DFT results

Within PBE+U, LiV6O15 [Cm] is found to have a max. atomic spin moment ms of 0.980 μ_B.
Ba2 Fe3 O5 [P2/m, #10] was studied in PBE+U, where its max. atomic spin moment ms equals 3.690 μ_B.
A free-standing 2D crystal of Mo1 Re1 S6 W1 was studied in DFT-LDA, where its electronic density of states near the Fermi level (within about 0.2 eV) equals 0.495 states/eV per atom.
4H-SiC [P63mc, #186] (under biaxial strain of +1% in the (0001) plane, other dimensions fixed) was studied in DFT (PBEsol) (remark: without LO-TO splitting), where its highest Γ-point phonon frequency equals 893 cm-1. Experiment gives unstrained SiC (3C (zinc blende), F-43m) a highest zone-centre phonon of 797.5 cm⁻¹ (292 K, FTIR reflectance).
Within DFT-LDA, ordered W0.5Mo0.5 [Cmmm, #65] (uniaxial strain ε = +0.5% along [001]) is found to have an electronic density of states near the Fermi level (within about 0.2 eV) of 0.539 states/eV per atom and an average band velocity magnitude at EF of 8.022 10⁵ m/s.
Within PBE+rVV10L, Ba1 Hf1 O6 Sr1 Ti1 [Pmmm, #47] ((100) biaxial strain, ε = -1%) is found to have a theoretical smallest direct gap of 2.491 eV.
wurtzite-derived beta-CuGaO2 ((100) biaxial strain, ε = -1%) was studied in DFT (PBEsol), where its unit-cell edge length a equals 5.406 Å, its unit cell dimension b equals 6.381 Å, its c lattice constant equals 5.369 Å, its density ρ equals 5.927 g/cc, its mean nearest-neighbour distance equals 1.873 Å and its shortest bond length from O to its first coordination sphere equals 1.851 Å. When CuGaO2 (Pna21) is measured, a = 5.46, b = 6.61, c = 5.274 Å (293 K, diffraction, on the paper's own axes). When unstrained CuGaO2 (R-3m) is measured, the density is 6.034 g/cm³ (X-ray).
SiSSe [P3m1] was studied in PET-MAD-S 1.6+D3(BJ) (machine-learned potential), where its C44 equals 13.77 GPa.